First-principles data

Formula; Space group; Case; Theory; Volume [Å³ per atom]; experiment
orthorhombic tridymite (silica); No. 20; +2% biaxial strain in the (001) plane; non-SCC DFTB (tight binding); 14; unstrained SiO2 (C2221): volume 15.08 Å³/atom (diffraction)
Sn2SSe; Amm2; -3% biaxial strain in the (001) plane; DFT (LDA); 23; -
BaHfInSi2; Cmmm; at 1 GPa; DFT-PBE; 24; -
YAlO3; Imma; -; DFT-PBE; 10; YAlO3 (P63/mmc): volume 12.34 Å³/atom (diffraction)
tetragonal rubidium platinum nickel hydride (Rb₄PtNiH₄); No. 123; -; DFT-PBEsol; 22; -
trigonal Al1 B5 N5 P1; No. 156; at 4 GPa; PET-OMAD-S+D3(BJ) (machine-learned potential); 8; -
orthorhombic Li1 Mo1 O5 P1; No. 62; -0.5% biaxial strain in the (100) plane; DFT (LDA); 11; -
orthorhombic B2 C1 Mo3; No. 38; -; PET-OMAD-S (machine-learned potential); 11; -
rhombohedral C2 Co1 Ni1 O6; No. 148; -; DFT (LDA); 8; -
trigonal strontium calcium oxide (Sr₂CaO₃); No. 164; -; SevenNet-0 (machine-learned potential); 16; -
orthorhombic lanthanum lutetium aluminum oxide (La₂LuAl₃O₉); No. 65; at 3 GPa; DFT-PBE; 11; -
cubic potassium tin sulfide (K₄SnS₄); No. 215; -; DFT-PBE; 32; -